Simulation summary

MACE-MPA-0 (machine-learned potential) predicts that O6 Sr2 Ti1 Zr1 in P4/mcc, tetragonal has an energy of formation of -3.32 eV per atom.
SevenNet-0 (machine-learned potential) gives Hf1 O6 Sn1 Sr2 in Fm3̄m, cubic an energy of formation of -2.83 eV per atom.
PW91 predicts that Cd3SSeTe in P3m1 (remark: doubtful: it includes the strain energy of another functional's geometry) has an energy of formation of -0.54 eV per atom.
MACE-MPA-0 (machine-learned potential) gives C1 Zr3 in R3̄c, rhombohedral an energy of formation of -0.41 eV per atom.
PBE+D3(BJ) gives ordered Ge₁.₅Si₁.₅N₄ in R3̄m, rhombohedral (remark: doubtful: it includes the strain energy of another functional's geometry) an energy of formation of -0.73 eV per atom.
PET-MAD-S 1.6 (machine-learned potential) predicts that S8 Sn1 Ti1 Zr2 in C2/m, monoclinic has an energy of formation of -1.39 eV per atom.
GGA-PBE gives Hg4 Se4 Sn1 Te1 in R3m, rhombohedral an energy of formation of -0.12 eV per atom.
PET-OMAD-S (machine-learned potential) gives Ga2AlP2As in P3m1 an energy of formation of -0.41 eV per atom.
r²SCAN gives Ga1 Ge2 Sb1 Te5 in P3m1, trigonal (remark: doubtful: it includes the strain energy of another functional's geometry) an energy of formation of -0.07 eV per atom.
RPBE gives C1 P1 Ti1 W1 in R3m, rhombohedral an energy of formation of -0.51 eV per atom.
LAK gives Al1 Bi2 Fe1 O6 in P4/mmm, tetragonal (remark: doubtful: it includes the strain energy of another functional's geometry) an energy of formation of -1.75 eV per atom.
DFT-LDA predicts that Cu2SnGeO6 in R3 (remark: doubtful: it includes the strain energy of another functional's geometry) has an energy of formation of -1.45 eV per atom.
GGA-PBEsol gives O6 Si1 Ti2 in C222, orthorhombic an energy of formation of -2.98 eV per atom.
GGA-PBEsol gives In4AlAs2Sb3 in R3m an energy of formation of -0.10 eV per atom.
SevenNet-0 (machine-learned potential) predicts that Hf1 O6 Pb2 Ti1 in P4/mmm, tetragonal has an energy of formation of -2.44 eV per atom.
In the lab, NiSi (Pnma) shows a formation enthalpy of -86.3 kJ/mol. DFT-LDA gives MnP-type NiSi in Pnma (remark: doubtful: it includes the strain energy of another functional's geometry) an energy of formation of -0.57 eV per atom.
PBE+D3(BJ) gives Ag1 F2 I2 Y1 in R3m, rhombohedral an energy of formation of -2.09 eV per atom.
DFT-LDA gives ordered W₀.₅Mo₀.₅Te₂ in P3̄m1, trigonal (remark: doubtful: it includes the strain energy of another functional's geometry) an energy of formation of -0.19 eV per atom.
r²SCAN gives C7 Ge1 Si7 Sn1 in P3m1, trigonal (remark: doubtful: it includes the strain energy of another functional's geometry) an energy of formation of 0.07 eV per atom.
r²SCAN+D3(BJ) gives ordered MoS₁.₅Te₀.₅ in Pmn2₁, orthorhombic an energy of formation of -0.85 eV per atom.
GGA-PBEsol predicts that C2 Mn5 Sc1 Sn2 in I4/mmm, tetragonal has an energy of formation of -0.04 eV per atom.
GGA-PBE predicts that ordered NbSe₁.₅Te₀.₅ in P3̄m1, trigonal (20% unlike-species pairs, P3̄m1 ordering) (remark: doubtful: it includes the strain energy of another functional's geometry) has an energy of formation of -0.70 eV per atom.
PET-OMat-S (machine-learned potential) gives B1 Co1 N2 in P6̄m2, hexagonal (remark: doubtful: it includes the strain energy of another functional's geometry) an energy of formation of 0.12 eV per atom.
Experimentally, WO3 (P21/c) has a formation enthalpy of -842.9 kJ/mol. rSCAN predicts that α-tungsten trioxide in P4/ncc, tetragonal (remark: doubtful: it includes the strain energy of another functional's geometry) has an energy of formation of -2.29 eV per atom.
MACE-MPA-0 (machine-learned potential) predicts that La1 O2 S1 Ti1 in P4/mmm, tetragonal has an energy of formation of -2.66 eV per atom.
PW91 predicts that Hf1 Nb3 O8 in Immm, orthorhombic (remark: doubtful: it includes the strain energy of another functional's geometry) has an energy of formation of -2.73 eV per atom.
PBE+D3 predicts that InB6N7 in Fmm2 has an energy of formation of -0.86 eV per atom.
PET-OMat-S (machine-learned potential) predicts that Hf2 N5 Nb2 Ti1 in R3m, rhombohedral has an energy of formation of -1.47 eV per atom.
PBE+D3(BJ) gives B5 N6 Sc1 in P6̄m2, hexagonal an energy of formation of -0.09 eV per atom.
PET-MAD-S 1.6 (machine-learned potential) gives Nb6 P7 Ta1 in P6̄m2, hexagonal an energy of formation of -1.10 eV per atom.
vdW-DF predicts that Nb1 Se3 Te1 W1 in P3m1, trigonal has an energy of formation of -0.48 eV per atom.
DFT-LDA predicts that Ga4 Li4 S1 Se7 in P3m1, trigonal (remark: doubtful: it includes the strain energy of another functional's geometry) has an energy of formation of -0.55 eV per atom.